Computed values

PBEsol predicts that orthorhombic NbMo$_{2}$Si$_{6}$ (C222) (biaxially strained by +2% in the (001) plane) has a DOS near E$_{F}$ (about ±0.2 eV) of 0.280 states/eV per atom, an E$_{strained}$ − E$_{unstrained}$ of 14.13 meV/atom and a ⟨σ$_{∥}$⟩ (tension positive) of 7.928 GPa. TASK gives Sr2ScPO6 (Fm-3m) an average electron effective mass of 1.17 m_0. r²SCAN gives CdO (I4/m) (+3.6% uniaxial strain along [100], other dimensions held) (remark: without LO-TO splitting) a highest phonon wavenumber at q = 0 (without LO–TO splitting) of 522 1/cm. In experiments on unstrained CdO (rocksalt, Fm-3m), the highest zone-centre phonon is 262 cm⁻¹ (infrared measurements). r²SCAN+D3(BJ) predicts that monoclinic BiPTe$_{2}$I$_{2}$ (Pm) has a volume per atom of 35.2 Å^3/atom. SevenNet-0+D3(BJ) (machine-learned potential) predicts that beta-GaS (P63/mmc) (+3% uniaxial strain along [11-20], other dimensions held) (remark: without LO-TO splitting) has a highest phonon wavenumber at q = 0 (without LO–TO splitting) of 322 1/cm. In experiments on unstrained GaS (β, P63/mmc), the highest zone-centre phonon is 360.7 cm⁻¹ (293 K, A1g, Raman-active modes, Raman scattering). r²SCAN gives MnCo2Pb3 (Cmmm) a crystal density of 10.53 g/cc, a mean NN distance of 2.788 Å, a unit cell dimension a of 5.548 Å, a unit cell dimension b of 9.519 Å, a lattice parameter c of 4.747 Å and a mean distance d$_{avg}$ of the 6 nearest atoms from the Pb site of 2.826 Å. LDA gives orthorhombic Mn$_{3}$Sn$_{2}$Al (Cmmm) (remark: not the ground state) a theoretical VBM–CBM gap of 0.00 eV. BLYP gives rhombohedral CdZn$_{4}$SeTe$_{4}$ (R3m) (remark: doubtful: it includes the strain energy of another functional's geometry) a ΔE$_{f}$ of -0.54 eV/atom. PBEsol predicts that rhombohedral mercuric hexafluorosilicate (HgSiF$_{6}$) (R$\bar{3}$) has a volume per atom of 12.8 Å^3/atom. PBEsol predicts that orthorhombic Ca$_{2}$Au$_{4}$ZnGaIn$_{2}$ (C222) has a crystal density of 9.550 g/cc, a mean NN distance of 2.804 Å, a unit cell dimension a of 5.836 Å, a unit cell dimension b of 12.48 Å, a lattice parameter c of 5.887 Å and a mean distance d$_{avg}$ of the 16 nearest atoms from the Ca site of 3.484 Å. PBEsol predicts that tetragonal Cs$_{2}$NaAlBr$_{5}$F (I4mm) has an average electron effective mass of 0.35 m_0. BEEF-vdW gives hexagonal HfNb$_{2}$N$_{3}$ (P$\bar{6}$m2) a DOS near E$_{F}$ (about ±0.4 eV) of 0.298 states/eV per atom.